Simulation summary

According to DFT-PBEsol, Pb2SeTe (Pmc2_1, orthorhombic) ((100) in-plane biaxial strain of -1.5%) has a volume of 30.7 Å³ per atom.

According to DFT (LDA), MgZnTe2 (P3m1) (-1% biaxial strain in the (0001) plane) has a volume of 29.6 Å³ per atom.

According to DFT-r2SCAN, antifluorite Rb2Se (Fm-3m) (at 2 GPa) has a volume of 39.2 Å³ per atom. When Rb2Se (Fm-3m) at ambient pressure is measured, the volume is 42.97 Å³/atom (diffraction).

At the PET-OMat-S (machine-learned potential) level, wurtzite AlN shows a volume of 10.6 Å³ per atom. Experiment gives it a volume of 10.43 Å³/atom (diffraction).

At the SevenNet-0 (machine-learned potential) level, HfZr2Ti3N6 (P3m1, trigonal) shows a volume of 10.9 Å³ per atom.

At the DFT-PBEsol level, W4FeNiB4 (C2/m, monoclinic) shows a volume of 10.2 Å³ per atom.

According to r2SCAN+D3(BJ), InGa3S4 (P3m1, trigonal) ((0001) in-plane biaxial strain of +2%) has a volume of 23.3 Å³ per atom.

At the DFT-PBEsol level, Cd3SeTe2 (Cm, monoclinic) (Cm atomic arrangement with 44% mixed pairs) shows a volume of 32.1 Å³ per atom.

According to DFT-PBE, Hg5Sn (R32, rhombohedral) has a volume of 26.8 Å³ per atom.

At the PET-OMAD-S (machine-learned potential) level, Li4SrSe2Br2 (P4/mmm, tetragonal) shows a volume of 25.0 Å³ per atom.

At the SevenNet-l3i5 (machine-learned potential) level, YGaAlN3 (P2_1, monoclinic) shows a volume of 13.2 Å³ per atom.

According to DFT-PBEsol, Ag5Cl3I2 (Immm, orthorhombic) ((001) in-plane biaxial strain of +3%) has a volume of 23.3 Å³ per atom.

At the DFT-r2SCAN level, PbSrZr2O6 (Amm2, orthorhombic) shows a volume of 14.5 Å³ per atom.

According to MACE-MPA-0 (machine-learned potential), MgZn4O5 (R3m) (-1.5% biaxial strain in the (0001) plane) has a volume of 12.2 Å³ per atom.

According to EAM (force field), CoNiCuAl (P4mm, tetragonal) (remark: doubtful: it relaxed to a cell whose proportions differ from the given one's by over 8%) has a volume of 12.6 Å³ per atom.

At the DFT-r2SCAN level, Cu3PTe4 (I-42m, tetragonal) ((100) in-plane biaxial strain of +2%) shows a volume of 26.0 Å³ per atom.

At the DFT-PBE level, TiZn2Ge (P4/mmm) shows a volume of 15.2 Å³ per atom.

According to DFT-PBE, Sr2ZrRuO6 (C2/m, monoclinic) (-1.6% [001] uniaxial strain) has a volume of 13.2 Å³ per atom.

At the rev-vdW-DF2 level, MoSn2S6 (C2/m, monoclinic) (+1% [100] uniaxial strain) shows a volume of 21.5 Å³ per atom.

According to PET-MAD-S 1.6 (machine-learned potential), Ge9Sn (R3m, rhombohedral) has a volume of 24.2 Å³ per atom.

According to DFT-PBEsol, Ni5Ge3 (C2/c, monoclinic) (-1% [001] uniaxial strain) has a volume of 12.0 Å³ per atom.

According to DFT (LDA), rock-salt SnTe (Fm-3m, cubic) has a volume of 30.5 Å³ per atom. Experimentally, it has a volume of 31.55 Å³/atom (diffraction).

At the GFN1-xTB (tight binding) level, Ge7Si3 (R3m, rhombohedral) shows a volume of 23.6 Å³ per atom.

At the DFT-PBE level, TaNbC2 (P-6m2) shows a volume of 11.2 Å³ per atom.